| Crystal | Symmetry | System | observed | Theory | Remark | Result |
|---|---|---|---|---|---|---|
| Nb2WRuC4 | P3m1 | - | - | PET-OMat-S (machine-learned potential) | - | softest optical mode frequency at q = 0 (negative if unstable) 90.89 cm-1 |
| CsCl-type nickel monoaluminide | - | +4.5% shear strain between [001] and [110] | - | EAM (force field) | without LO-TO splitting | top zone-centre optical mode 352 cm-1 |
| Ta₃Mo | #63 | - | - | r²SCAN | - | resistivity ρ at 300 K 17 μΩ·cm |
| SrCaPI | #160 | - | - | PET-OMAD-S (machine-learned potential) | without LO-TO splitting | top zone-centre optical mode 237 cm-1 |
| WCu₅ | #189 | - | - | PBEsol | - | near-Fermi-level density of states (DOS, window half-width ≈ 0.2 eV) 0.404 states/eV per atom; GH 68.59 GPa; Young's modulus (Voigt–Reuss–Hill average) 184.2 GPa; elastic stiffness constant C11 308.3 GPa; elastic stiffness constant C12 176.3 GPa; elastic stiffness constant C13 114.4 GPa |
| NaInTiF6 | P312 | - | - | PBEsol | doubtful | CBM effective mass 5.14 mₑ |
| Ba₃SrNb₂O₉ | #164 | +3% uniaxial strain along [11-20] | - | r²SCAN | - | softest optical mode frequency at q = 0 (negative if unstable) -104.4 cm-1; average ε∞ 4.248; polarization-averaged long-wavelength refractive index 2.061 |
| delafossite CuScO2 | R-3m | - | optical gap = 3.88 eV (3-layer polytype, powder, UV-vis absorption spectra) | HSE06 | - | theoretical VBM–CBM gap 3.6 eV |
| RbSrBiBr₆ | #149 | - | - | PBEsol | - | GH 3.49 GPa; Young's modulus (Voigt–Reuss–Hill average) 9.33 GPa; elastic stiffness constant C11 20.49 GPa; elastic stiffness constant C12 13.08 GPa; elastic stiffness constant C13 7.11 GPa |
| CsCuC₂ | #123 | - | - | HSE06 | - | theoretical min. direct gap 2.935 eV; GH 12.06 GPa; Young's modulus (Voigt–Reuss–Hill average) 31.40 GPa; elastic stiffness constant C11 23.80 GPa; elastic stiffness constant C12 12.14 GPa; elastic stiffness constant C13 0.36 GPa |
| AuSbTe | #15 | - | - | r²SCAN | - | directional harmonic mean hole mass ⟨1/mh*⟩⁻¹ 0.207 mₑ |
| CaZn₃O₄ | #215 | - | - | HSE06 | - | theoretical VBM–CBM gap 3.1 eV |
| YPd₂Ge₂ | #139 | - | - | HSE06 | - | V/N 18 Å^3/atom |
| ordered In₀.₂₅Ga₀.₂₅Al₀.₅N | #166 | -3% uniaxial strain along [0001], other dimensions held | - | r²SCAN | - | mean nearest-neighbour distance 2.075 Å; d_min(N–first shell) 2.038 Å; maximum first-shell bond length around nitrogen 2.239 Å |
| sulfur (S) | #67 | at 2 GPa | S (Fddd) at ambient pressure: volume = 26.15 Å³/atom (293 K, diffraction) | r²SCAN+D3(BJ) | - | V/N 22 Å^3/atom |
| Sc₃Ru₂Ni | #65 | - | - | PET-OMat-S (machine-learned potential) | - | ΔEf -0.5 eV atom⁻¹ |
| In2Al4N3Sb3 | P3m1 | - | - | r²SCAN | - | softest optical mode frequency at q = 0 (negative if unstable) 30.83 cm-1 |
| AgAlS2 | P3m1 | +0.75% biaxial strain in the (11-20) plane | - | LDA | - | ΔE vs. the undeformed cell 1.202 meV per atom; mean in-plane normal stress in the tension-positive convention 1.443 GPa |
| Cs₂MoOBr₅ | #107 | - | - | r²SCAN | - | directional harmonic mean hole mass ⟨1/mh*⟩⁻¹ 2.433 mₑ; highest spin magnetic moment among all atomic sites 0.475 μ_B |
| ordered Ba₀.₅Ca₀.₅CuP | #164 | - | - | PBEsol | - | V/N 20 Å^3/atom |
| CdZnSnSe₄ | #82 | - | - | r²SCAN+D3(BJ) | without LO-TO splitting | top zone-centre optical mode 247 cm-1 |
| zinc aluminate spinel | #227 | - | static permittivity = 8.5 (spinel, ceramic, at microwave frequency) | r²SCAN+D3(BJ)-ATM | - | total (electronic + ionic) dielectric constant 8 |
| CuNiSb2 | P-3m1 | - | - | AM05 | - | near-Fermi-level density of states (DOS, window half-width ≈ 0.2 eV) 0.373 states/eV per atom; avg. Fermi velocity vF 7.510 10⁵ m/s |
| Mg₂SnPbPAs₃ | #1 | - | - | LDA | - | theoretical min. direct gap 0.171 eV |
| Li2SnGeSe3S | Cm | - | - | SevenNet-l3i5 (machine-learned potential) | - | ΔEf -0.7 eV atom⁻¹ |
| Zr₆C₅ | #12 | - | - | N12 | - | theoretical VBM–CBM gap 0.0 eV |
| HfCoGe | #129 | - | - | PBEsol | without LO-TO splitting | top zone-centre optical mode 297 cm-1 |
| BaCuAgSnGe | #44 | - | - | r²SCAN | - | softest optical mode frequency at q = 0 (negative if unstable) 26.29 cm-1 |
| BeZnSi₂Sb₄ | #82 | - | - | SCAN0 | - | theoretical min. direct gap 2.096 eV |
| Ti3Si4C7 | R3m | -1% biaxial strain in the (10-10) plane | - | r²SCAN | - | V/N 11 Å^3/atom |
| Ga3PAs2 | P63mc | - | - | GFN1-xTB (tight binding) | - | V/N 23 Å^3/atom |
| Ca₄MgTe₅ | #71 | - | - | r²SCAN | - | V/N 31 Å^3/atom |